Simulation summary

Formula; Space group; Theory; Result; experimental value
CdFe2F6; P42/mnm; r2SCAN+U shifted to the HSE06 gap; "n⊥c (λ = 589 nm) 1.56; c-axis refractive index at 589 nm 1.57"; -
NiAu3; I4/mmm; r²SCAN; computed Eg^SOC 0.00 eV; -
Cs2UO2Cl4; C2/m; r2SCAN+rVV10; mean atomic volume 28.3 Å³ per atom; volume = 28.39 Å³/atom (20 K, diffraction)
LaGaAl2; Amm2; r²SCAN; "absorptive part of the interband relative permittivity at 3 eV 14; absorptive part of the interband relative permittivity at 5 eV 9.9"; -
Cu4SiP8; I4_1/a; r2SCAN shifted to the HSE06 gap; "n(0) 3.60; ε∞ 12.9; refractive index at a wavelength of 589 nm 4.41; birefringence in the long-wavelength limit 0.089; optical birefringence at 589 nm 0.003; direct absorption edge (α = 1 μm⁻¹) 2.13 eV"; -
HgZnTe2; Pmn2_1; r2SCAN+rVV10; "Hg 5d orbital occupancy per atom 10; occupied Hg 5d band center relative to the valence band maximum -7.11 eV; Zn 3d orbital occupancy per atom 10; occupied Zn 3d band center relative to the valence band maximum -7.28 eV; Te 5s orbital occupancy per atom 1.9; occupied Te 5s band center relative to the valence band maximum -11.45 eV"; -
SrPtOsO6; P312; r²SCAN; "Os-projected spin moment magnitude from a calculation with spin-orbit coupling 0.79 Bohr magnetons; spin contribution to the total magnetic moment with SOC 1.89 μB per formula unit"; -
LaNiRh4Sn2; R-3m; r²SCAN; computed Eg^SOC 0.00 eV; -
Ba8Sb5S; I-4; r2SCAN+rVV10; electronic density of states at the Fermi level N(EF) 0.67 per eV per atom; -
Ni2SiP; Pmmn; r²SCAN; "average Bader volume of Ni 11.0 Å³; average Bader volume of Si 13.0 Å³; average Bader volume of P 14.5 Å³"; -
SbBO3; P21/c; r2SCAN+rVV10; "elastic modulus c11 102 GPa; elastic modulus c12 7.5 GPa; elastic modulus c13 30.1 GPa; elastic modulus c22 65.8 GPa; elastic modulus c23 34.0 GPa; elastic modulus c33 41.4 GPa"; -
AgIn4SnS8; R3m; r²SCAN; "nearest-neighbour bond length d(Ag–S) 2.51 angstrom; nearest-neighbour bond length d(In–S) 2.52 angstrom; nearest-neighbour bond length d(Sn–S) 2.60 angstrom"; -
GaSbS3; Pnma; r2SCAN+rVV10; "elastic modulus c44 9.9 GPa; elastic modulus c55 6.8 GPa; elastic modulus c66 38.1 GPa"; -
Ag2OsCl4F2; C2/m; r2SCAN+rVV10; mean atomic volume 22.6 Å³ per atom; -
CaPdAu6; P4/mmm; r²SCAN; computed energy band gap 0.00 eV; -
Zr2AlSb3; P-4m2; r²SCAN; "EFG Vzz (Zr) -1.61 ×10²¹ V/m²; asymmetry parameter η of the Zr EFG tensor 0.98; modulus of the zirconium nuclear quadrupole coupling e²Qq/h 6.84 MHz; Zr NQR frequency ν_NQR (highest line) 1.82 MHz; EFG Vzz (Al) -3.57 ×10²¹ V/m²; asymmetry parameter η of the Al EFG tensor 0.00"; -